{"formula": "Cs2Ag2F5", "sg": "P4/mmm", "xc": "r2SCAN+rVV10", "bulk modulus [GPa]": 47}
{"formula": "BiAsO4", "sg": "I41/a", "xc": "hybrid DFT (HSE06)", "net moment [μB/atom]": 0.00}
{"formula": "Na4CoO3", "sg": "Cc", "xc": "r2SCAN+U, with HSE06's ε∞", "largest coupling of a longitudinal thickness vibration [%]": 9.1, "largest longitudinal piezoelectric voltage coefficient [mV m/N]": 145.8, "largest harvesting figure e31,f²/ε [GPa]": 4.5, "largest coupling of a shear thickness vibration [%]": 5.7}
{"formula": "In2SeS2", "sg": "I4_1md", "xc": "r2SCAN+rVV10", "volume [Å³/atom]": 30.2}
{"formula": "CaSi2O5", "sg": "Pbam", "xc": "hybrid DFT (HSE06)", "calculated least direct gap [eV]": 7.29}
{"formula": "Li2BaTe2", "sg": "I4/mmm", "xc": "hybrid DFT (HSE06)", "calculated least direct gap [eV]": 2.03, "calculated band gap with spin-orbit coupling [eV]": 1.83}
{"formula": "CaMg2H6", "sg": "P4/mmm", "case": "(101) surface", "xc": "r2SCAN+rVV10", "surface energy [J/m2]": 0.58}
{"formula": "Ti2VO5", "sg": "C2/c", "xc": "hybrid DFT (HSE06)", "largest atomic moment [μB]": 2.07, "magnetisation [T]": 0.00, "lead of parallel spins over the best other order [meV per magnetic atom]": -15}
{"formula": "Ca5In2Sb6", "sg": "Pbam", "case": "temperature: 600, carriers: electrons, doping: 19", "xc": "DFT (r2SCAN)", "mobility of electrons at 600 K by AMSET along the second-best axis [cm²/(V s)]": 44, "share of polar phonons in the pure crystal's scattering of electrons at 600 K [%]": 90, "rate at which polar phonons scatter electrons in the pure crystal at 600 K [per ps]": 92.6, "mobility with 10¹⁹ electrons per cm³ at 600 K by AMSET [cm²/(V s)]": 30, "conductivity with 10¹⁹ electrons per cm³ at 600 K by AMSET [S/cm]": 55, "peak power factor with electrons at 600 K by AMSET along the best axis [μW/(cm K²)]": 15.8}
{"formula": "Ta3SiC2", "sg": "P63/mmc", "xc": "Ziman's formula (on r2SCAN's electron-phonon coupling, with PBEsol's spin-orbit correction)", "rise of the phonon-limited resistivity with temperature at 300 K in r2SCAN, with any correction for spin-orbit coupling [% per K]": 0.387}
{"formula": "BiSb2S3", "sg": "P-3m1", "xc": "r2SCAN+rVV10", "bulk modulus [GPa]": 35}
{"formula": "KTlSiSe3", "sg": "C2/m", "xc": "r2SCAN+rVV10", "density [g/cm³]": 4.77, "energy above competing phases [meV/atom]": -3, "cohesive energy [eV/atom]": 3.54}
{"formula": "In8SbAs7", "sg": "F-43m", "xc": "Boltzmann equation in r2SCAN", "remark": "without scattering by electrons", "ratio of the best direction's lattice thermal conductivity to the worst's at 300 K by the Boltzmann equation in r2SCAN": 1.00, "lattice thermal conductivity in its worst direction at 300 K by the Boltzmann equation in r2SCAN [W/(m K)]": 16.32, "mean lattice thermal conductivity at 300 K by the Boltzmann equation in r2SCAN [W/(m K)]": 16.32, "mean lattice thermal conductivity in r2SCAN at 300 K in grains of 20 nm [W/(m K)]": 2.54}
{"formula": "ZnIn2SnP4", "sg": "I-4", "case": "temperature: 600, bands: hse06, carriers: holes, doping: 19", "xc": "strained cells' stresses (r2SCAN)", "longitudinal modulus, as AMSET was given it [GPa]": 122}
{"formula": "CuCdGaS3", "sg": "Cc", "case": "temperature: 300", "xc": "r2SCAN+rVV10", "lattice thermal conductivity in its best direction at 300 K by the Boltzmann equation in r2SCAN [W/(m K)]": 5.37, "mean lattice thermal conductivity with one isotope of each element at 300 K by the Boltzmann equation in r2SCAN [W/(m K)]": 4.80, "share of the heat-carrying phonons' scattering that is by four-phonon collisions at 300 K by the Boltzmann equation in r2SCAN [%]": 16.0, "free path beyond which half of the heat is carried at 300 K by the Boltzmann equation in r2SCAN [nm]": 156.8, "lattice thermal conductivity along a at 300 K by the Boltzmann equation in r2SCAN [W/(m K)]": 4.82, "lattice thermal conductivity along b at 300 K by the Boltzmann equation in r2SCAN [W/(m K)]": 4.51}
{"formula": "ilmenite-type NiMnO3", "xc": "r2SCAN+U", "energy of formation [eV/atom]": -1.66}
{"formula": "Cu3NbTe3S", "sg": "R3m", "xc": "DFT (r2SCAN)", "net moment [μB/atom]": 0.00}
{"formula": "Ag2SnSeS2", "sg": "Cmc21", "case": "element: Ag", "xc": "a learned potential, harmonic, on a structure that the potential relaxed and DFT didn't", "lowest optical phonon at Γ (negative if imaginary) by a learned potential [cm⁻¹]": 23, "highest phonon at Γ without the LO shift by a learned potential [cm⁻¹]": 383, "lowest phonon among the waves that double the cell (negative if imaginary) by a learned potential [cm⁻¹]": 10, "most imaginary phonon (negative, or 0 if there is none) by a learned potential [cm⁻¹]": 0, "top of the phonon spectrum by a learned potential [cm⁻¹]": 407, "mean phonon frequency by a learned potential [cm⁻¹]": 156}
{"formula": "ZnPt3O6", "sg": "Cmmm", "xc": "r2SCAN+rVV10", "Debye mean of the sound speeds [km/s]": 2.73, "highest sound speed in any direction [km/s]": 5.97, "lowest sound speed in any direction [km/s]": 1.23, "acoustic impedance of a polycrystal [MRayl]": 59.5, "least lattice thermal conductivity at 300 K by Cahill's model [W/(m K)]": 1.00}
{"formula": "Rb6MgCl8", "sg": "Fm-3m", "xc": "DFT (r2SCAN)", "net moment [μB/atom]": 0.00}
{"formula": "Mg3BN3", "sg": "P63cm", "case": "temperature: 900, bands: hse06, carriers: holes, doping: 19", "xc": "AMSET without the carriers' screening of phonons (r2SCAN's bands fitted to HSE06's, with spin-orbit coupling)", "mobility of holes at 900 K by AMSET [cm²/(V s)]": 1, "mobility of holes at 900 K by AMSET along the second-best axis [cm²/(V s)]": 1, "share of polar phonons in the pure crystal's scattering of holes at 900 K [%]": 94, "rate at which polar phonons scatter holes in the pure crystal at 900 K [per ps]": 811.2, "mobility with 10¹⁹ holes per cm³ at 900 K by AMSET [cm²/(V s)]": 1, "conductivity with 10¹⁹ holes per cm³ at 900 K by AMSET [S/cm]": 1}
{"formula": "HfSiTe", "sg": "P4/nmm", "xc": "the Boltzmann equation for a metal (on r2SCAN's electron-phonon coupling, with PBEsol's spin-orbit correction)", "mean free path of electrons at 300 K in r2SCAN, with any correction for spin-orbit coupling [nm]": 15.9, "phonon-limited resistivity at 300 K in r2SCAN, with any correction for spin-orbit coupling [μΩ cm]": 18.71, "resistivity at 300 K of a square wire 8 nm wide in r2SCAN, with any correction for spin-orbit coupling [μΩ cm]": 32.3, "Drude lifetime of the electrons at 300 K in r2SCAN, with any correction for spin-orbit coupling [fs]": 21.7, "ratio of the highest to the lowest resistivity by direction": 17.82, "phonon-limited resistivity at 300 K along the best direction [μΩ cm]": 12.83}
{"formula": "BeCdGe2Sb4", "sg": "I-4", "case": "(110) surface", "xc": "DFT (r2SCAN)", "remark": "perhaps lowered by a distortion", "surface energy [J/m2]": 0.60}
{"formula": "SmInS3", "sg": "Pnma", "xc": "r2SCAN, of the electrons alone, at long wavelengths", "birefringence": 0.048, "refractive index": 2.908}
{"formula": "HgGa4As4S", "sg": "I-4", "xc": "r2SCAN+rVV10", "density [g/cm³]": 5.85, "energy above competing phases [meV/atom]": 64, "cohesive energy [eV/atom]": 3.18}
{"formula": "hafnium diantimonide", "sg": "P4/nmm", "xc": "DFT (r2SCAN)", "width of the hyperbolic range of photon energy [eV]": 0.00, "chroma C*": 5, "lightness L*": 80, "redness a*": -1, "yellowness b*": 5, "least plasma energy over polarisations [eV]": 2.35}
{"formula": "KSb2Se4", "sg": "P-1", "xc": "a photodiode's simulation (drift-diffusion, with HSE06's gap and carriers and r2SCAN+rVV10's spectrum)", "remark": "for evenly absorbed light, since the calculation absorbs none", "photodiode bandwidth [GHz]": 5.49, "saturation current density [A/cm²]": 4219.3}
{"formula": "Pb5Ti5O14", "sg": "P1", "xc": "r2SCAN+U", "net moment [μB/atom]": 0.00}
{"formula": "MgVO3", "sg": "Cmcm", "xc": "Boltzmann equation in r2SCAN+U", "remark": "without scattering by spins", "ratio of the lattice thermal conductivity in r2SCAN+U at 300 K in the best direction to that in the worst": 1.36, "lattice thermal conductivity in r2SCAN+U at 300 K in the worst direction [W/(m K)]": 10.63, "mean lattice thermal conductivity at 300 K by the Boltzmann equation in r2SCAN+U [W/(m K)]": 13.00}
{"formula": "Pr3O4Br", "sg": "Cmcm", "xc": "DFT (r2SCAN)", "remark": "4f moments left out", "net moment [μB/atom]": 0.00}
{"formula": "SiPN3", "sg": "P2_1", "xc": "r2SCAN, averaged at 300 K, over all directions", "mean hole mass [mₑ]": 1.86}
{"formula": "B2 ZrCo", "sg": "Pm-3m", "case": "no spin", "experiment": "ZrCo (Pm-3m): volume 16.29 Å³/atom (diffraction)", "xc": "DFT (r2SCAN)", "volume [Å³/atom]": 15.8}